Calculated properties

Task: estimate the GGA-PBEsol result for a sheet of Sb2Se2Te (remark: doubtful).
Answer: ionization energy 4.94 eV

Task: estimate the LDA (VWN) result for CoNiSi$_{2}$ [#99] (on the lattice of PtNiSi2).
Answer: near-Fermi-level density of states (DOS, window half-width ≈ 0.2 eV) 0.549 states/eV per atom and avg. Fermi velocity v$_{F}$ 3.070 10⁵ m/s

Task: estimate the r²SCAN result for Pt$_{3}$GeSi [#63].
Answer: V/N 15.5 Å³ per atom

Task: estimate the SevenNet-l3i5 (machine-learned potential) result for Zn2Cd2Se3Te [Pmm2].
Answer: enthalpy of formation -0.60 eV per atom

Task: estimate the GGA-PBEsol result for rhombohedral perovskite PrAlO$_{3}$.
Answer: V/N 10.5 Å³ per atom
Experiment gives it a volume of 10.78 Å³/atom (diffraction).

Task: estimate the GGA-PBEsol result for NiCd3 [Pm-3m].
Answer: D$_{calc}$ 9.625 g/cm3, ⟨d$_{NN}$⟩ 2.891 Å, lattice parameter along the a axis 4.088 Å and average of the 12 shortest interatomic distances from the Ni site 2.891 Å

Q: What does GGA-PBE give for Sr2LaTaAs4 [C2/m] (+0.5% uniaxial strain along [010])?
A: The distance from Sr to its farthest first-shell neighbor is 3.237 Å and the average strain perpendicular to the loading direction is -0.138 %.

Q: What does SevenNet-0 (machine-learned potential) give for In6P5As [R3]?
A: The V/N is 26.7 Å³ per atom.

Q: What does GGA-PBE give for Ni2AgCuAl2 [Amm2] (+3.6% biaxial strain in the (001) plane, other dimensions held)?
A: The near-Fermi-level density of states (DOS, window half-width ≈ 0.2 eV) is 0.411 states/eV per atom.

Q: What does BLYP give for Ti$_{2}$CoCu [#123] (+6.75% shear strain between [100] and [001]) (remark: doubtful)?
A: The largest local magnetic moment (spin contribution) is 0.001 Bohr magnetons.

Task: estimate the PBE+U result for LiMn$_{4}$Co$_{3}$O$_{12}$ [#204].
Answer: lattice parameter along the a axis 7.338 Å

Q: What does WC give for MnBN2 [P-6m2] (remark: doubtful: it includes the strain energy of another functional's geometry)?
A: The enthalpy of formation is -0.06 eV per atom.

Q: What does PBE+SOC give for Al$_{4}$P$_{3}$As [#38]?
A: The calculated band gap E$_{g}$ is 1.30 eV.

Task: estimate the GFN1-xTB (tight binding) result for NbW$_{3}$SSe$_{7}$ [#156].
Answer: calculated band gap E$_{g}$ 0.00 eV

Task: estimate the MACE-MPA-0 (machine-learned potential) result for BaSrTi2O6 [Cm] (+1.5% biaxial strain in the (001) plane).
Answer: V/N 13.1 Å³ per atom

Task: estimate the PBEsol0 result for stannite Cu$_{2}$CdGeSe$_{4}$ [#121] (-2.4% biaxial strain in the (001) plane).
Answer: calculated band gap E$_{g}$ 1.17 eV
Experiment gives unstrained Cu2CdGeSe4 (tetragonal stannite, I-42m) a band gap of 1.2 eV (single crystal, 300 K, optical absorption).

Q: What does GGA-PBE give for GeSnO4 [P21]?
A: The enthalpy of formation is -1.45 eV per atom.

Task: estimate the GFN1-xTB (tight binding) result for SnSi3 [P3m1] (on the lattice of GeSi3) (remark: without LO-TO splitting).
Answer: highest phonon wavenumber at q = 0 (without LO–TO splitting) 503 cm^-1

Q: What does GGA-PBE give for NiAu [#187]?
A: The enthalpy of formation is 0.23 eV per atom.

Task: estimate the WC result for Rb$_{2}$SiF$_{6}$ [#225] (+1% uniaxial strain along [111]).
Answer: calculated E$_{g}$^dir 7.296 eV

Q: What does r²SCAN give for Hf$_{2}$TiMoSi$_{4}$ [#6] (-2% biaxial strain in the (001) plane)?
A: The lattice parameter along the a axis is 4.973 Å, the unit cell dimension b is 3.641 Å, the c is 6.783 Å, the D$_{calc}$ is 8.290 g/cm3, the ⟨d$_{NN}$⟩ is 2.472 Å and the min. Mo–1NN distance is 2.573 Å.

Task: estimate the GGA-PBEsol result for Pb$_{2}$HfTiO$_{6}$ [#99].
Answer: enthalpy of formation -2.52 eV per atom

Task: estimate the GLLB-SC result for a sheet of BiSbGa$_{2}$Te$_{6}$ (+1.5% biaxial strain in its plane).
Answer: calculated E$_{g}$^dir 1.123 eV

Q: What does MACE-MPA-0 (machine-learned potential) give for CdZn4Se5 [R3m]?
A: The V/N is 24.9 Å³ per atom.

Q: What does GGA-PBE give for a sheet of Sn$_{2}$GeSe$_{6}$ (+3% biaxial strain in its plane)?
A: The minimum optical phonon frequency ω$_{min}$ at the Γ point (imaginary modes negative) is 57.68 cm^-1.

Q: What does SevenNet-0 (machine-learned potential) give for PtCoNi2Si8 [Cm]?
A: The V/N is 13.9 Å³ per atom.

Q: What does PET-OMAD-S (machine-learned potential) give for IrCuAl$_{2}$ [#67] (+1.2% biaxial strain in the (010) plane)?
A: The V/N is 13.4 Å³ per atom.

Q: What does RPBE give for B2 AuZn [#221]?
A: The calculated band gap E$_{g}$ is 0.00 eV.
Experimentally, it has a band gap of 0 eV (CsCl type, a metal, no gap).

Task: estimate the DFT-LDA result for Cd$_{2}$Ga$_{2}$O$_{5}$ [#164] (at 6 GPa).
Answer: calculated E$_{g}$^dir 1.099 eV

Task: estimate the r²SCAN result for zinc-blende CdSe [F-43m].
Answer: isotropic shear modulus μ (Hill approximation) 15.10 GPa, E$_{Hill}$ 41.26 GPa, C$_{11}$ 62.78 GPa, C$_{12}$ 45.96 GPa and C$_{44}$ 22.32 GPa
In experiments on CdSe (F-43m), the Young's modulus is 53 GPa (film, on GaSb (211)B substrate, nanoindentation). In experiments on CdSe (P63mc), the shear modulus is 15.29 GPa (polycrystal, 295 K, from pulse-echo speeds of sound).

Task: estimate the SevenNet-l3i5 (machine-learned potential) result for zinc-blende GaSb.
Answer: V/N 29.3 Å³ per atom

Q: What does HSE06@PBE give for Ag$_{2}$SnBr$_{6}$ [#225]?
A: The calculated band gap E$_{g}$ is 1.57 eV.